Calculated properties

At the r²SCAN+rVV10 level, vacancy-ordered double perovskite Rb₂TeCl₆ shows a mean atomic volume of 29.0 Å3/atom. In experiments on Rb2TeCl6 (Fm-3m), the volume is 29.77 Å³/atom (diffraction). At the r²SCAN+rVV10 level, BaOs₂Sb₂ in I4/mmm shows a mean atomic volume of 24.2 Å3/atom.